First-principles data

HfSi2C3 (P6_3mc) by GGA-PBE => harmonic mean of the directional hole effective masses 0.520 mₑ
1T-titanium diselenide (P-3m1) by LDA => atomic volume 20.3 Å³/atom; vs lab value: volume = 21.60 Å³/atom (diffraction)
MnFe2Co (Pmmm) by MS2 => DOS near E_F (about ±0.4 eV) 0.595 states/eV per atom, spin polarization ratio near the Fermi energy 57.92 %, maximum site-projected spin moment 3.033 μB
GeBrI, 2D form, bilayer, 180° twist, I on top of Br by HSE => computed bandgap energy 2.65 eV
Mg2CdAsP (P-4m2), (4,4) superlattice by GGA-PBEsol => computed bandgap energy 0.00 eV
In2SbAs (P3m1), 3 + 3 superlattice by GGA-PBE => ρ_calc 5.358 g/cc, average nearest-neighbor distance 2.750 angstrom, lattice parameter a 4.527 angstrom, lattice parameter c 22.34 angstrom, average distance between Sb and its 4 nearest neighbours 2.834 angstrom, average distance between As and its 4 nearest neighbours 2.727 angstrom
LiNbNCl (P-6m2) by PW91 (remark: doubtful) => DOS near E_F (about ±0.4 eV) 0.423 states/eV per atom
Ta2CuAgS4 (P3m1), (2,2) superlattice by vdW-DF-cx => atomic volume 16.9 Å³/atom
K2SeBr3Cl3 (R-3m), (2,2) superlattice by r²SCAN (remark: doubtful) => effective mass of electrons 0.46 mₑ
InAlGaN2Sb (Cm), (2,2) superlattice by MACE-MPA-0 (machine-learned potential) => E_form -0.33 eV per atom
vanadium ditelluride, 2D form, 2L, θ = 0°, Te aligned over a deeper Te atom by LDA (VWN) => DOS near E_F (about ±0.2 eV) 0.837 states/eV per atom, maximum site-projected spin moment 0.000 μB
Co2Cu2AlGaAs2 (Pm), (1,1) superlattice by GGA-PBE => ρ_calc 7.225 g/cc, average nearest-neighbor distance 2.356 angstrom, lattice parameter a 5.768 angstrom, lattice constant b 3.344 angstrom, lattice parameter c 5.856 angstrom, conventional unit cell angle β 90.31 °
Zn2AlInP2S2 (R3m), (1,1) superlattice by LDA => effective mass of electrons 0.14 mₑ
SnBiSbS4, 2D form, two monolayers stacked with a 180° twist, sulfur above sulfur by LDA => computed bandgap energy 0.55 eV
zirconium disulfide, 2D form, two monolayers stacked with a 180° twist, sulfur above sulfur by r²SCAN => valence band maximum below the vacuum level 6.70 eV
Co6NiPd (Pmn2_1), (2,2) superlattice by r2SCAN+rVV10 => magnetization M 1.49 Bohr magnetons per atom